Simulation summary

Sc₂In in P6₃/mmc, No. 194 by r2SCAN meta-GGA → N(E) within ~0.2 eV of EF 1.293 states/eV per atom
ScInAlN₃ in P3m1, No. 156 by DFT-LDA (remark: doubtful: it includes the strain energy of another functional's geometry) → formation energy per atom -1.4 eV per atom
vacancy-ordered double perovskite Rb2SnCl6 in Fm-3m by PET-OMat-S (machine-learned potential) → V/N 32 Å³ per atom [measured: volume = 28.94 Å³/atom (diffraction)]
cadmium oxide (CdO) in Fm3̄m, No. 225, at 2 GPa by r2SCAN meta-GGA → unit-cell parameter a 4.686 Å, mass per unit volume 8.292 g/cm³, ⟨dNN⟩ 2.343 Å, shortest Cd–neighbor distance in the first coordination shell 2.343 Å, maximum first-shell Cd–neighbour separation r_max 2.343 Å, ΔV/V -1.297 % [measured: CdO (Fm-3m) at ambient pressure: a = 4.7 Å; CdO (cubic, Fm-3m) at ambient pressure: density = 8150 kg/m³ (298 K)]
Ga₂Al₂P₃As in P3m1, No. 156 by DFT (PBEsol) → V/N 21 Å³ per atom
3C-silver by EAM (force field) → V/N 17 Å³ per atom [measured: volume = 17.06 Å³/atom (diffraction)]
ZrAgCuAl in P4mm, No. 99, on the lattice of TiAgCuAl by r2SCAN meta-GGA → N(E) within ~0.2 eV of EF 0.583 states/eV per atom, average Fermi velocity 4.808 10⁵ m/s
potassium cuprate(III) (KCuO₂) in C2/m, No. 12 by DFT (PBEsol) → V/N 15 Å³ per atom [measured: KCuO2 (Cmcm): volume = 17.39 Å³/atom (diffraction)]
hexagonal close-packed lead by optB88-vdW → N(E) within ~0.2 eV of EF 0.582 states/eV per atom, average Fermi velocity 9.813 10⁵ m/s
zinc-blende CdTe in F-43m by DFT (PBEsol) → unit-cell parameter a 6.501 Å, mass per unit volume 5.801 g/cm³, ⟨dNN⟩ 2.815 Å, shortest Te–neighbor distance in the first coordination shell 2.815 Å, maximum first-shell Te–neighbour separation r_max 2.815 Å [measured: a = 6.47 Å (zincblende, 300 K), density = 5.85 g/cm³ (300 K)]
PbSiGe₂ in P4̄m2, No. 115 by DFT (PBEsol) → bulk modulus B0 56 GPa
L21 TiCu₂Al by r2SCAN meta-GGA → V/N 13 Å³ per atom [measured: volume = 13.66 Å³/atom (diffraction)]
ScAlN2 in R3m, +0.5% uniaxial strain along [1-100] by DFT (PBEsol) → polycrystalline longitudinal elastic wave velocity vl 8.469 km s⁻¹, polycrystalline transverse sound velocity 4.114 km s⁻¹, θD^el 595.4 K
InGaN2 in P-4m2 by DFT-LDA → V/N 13 Å³ per atom
InGa2N3 in P3m1 by PET-OMAD-S (machine-learned potential) → bulk modulus B0 157 GPa
Rb2PtGe2 in P-3m1 by DFT (PBEsol) → formation energy per atom 0.0 eV per atom
fluorite-type PtGa₂ in Fm3̄m, No. 225 by DFT-LDA → V/N 17 Å³ per atom [measured: volume = 17.21 Å³/atom (diffraction)]
rock-salt PbSe in Fm-3m, -0.8% biaxial strain in the (001) plane by GFN1-xTB (tight binding) → E_strain 3.033 meV atom⁻¹, mean in-plane normal stress in the tension-positive convention -2.379 GPa
Lu2ZrB6 in R-3m by PET-OMAD-S (machine-learned potential) → polycrystalline transverse sound velocity 4.292 km s⁻¹, θD^el 641.5 K
rutile-type magnesium hydride by PBEsol on HSE06 bands + SOC → directionally averaged electron mobility at 300 K 169.2 cm2/V·s, ab-plane electron mobility μe at T = 300 K 160.8 cm2/V·s, c-axis electron mobility μn (300 K) 185.9 cm2/V·s
HfSiC₂ in P3m1, No. 156, +1.6% biaxial strain in the (0001) plane, other dimensions held by revPBE → theoretical smallest direct gap 1.544 eV
cubic Laves phase lanthanum dialuminide by DFT (PBEsol) → N(E) within ~0.2 eV of EF 0.641 states/eV per atom, free-carrier plasma energy averaged over all directions 3.726 eV, orientation-averaged ρλ product 15.72 10⁻¹⁶ Ω m²
HfNbSi₂ in P4/mmm, No. 123 by DFT (PBEsol) → V/N 18 Å³ per atom
Nb₂AlC MAX phase in P6₃/mmc, No. 194, +2.4% uniaxial strain along [0001] by DFT (PBEsol) → intrinsic resistivity at 300 K 16 uOhm cm [measured: unstrained Nb2AlC (P63/mmc): resistivity = 29 μΩ cm (300 K)]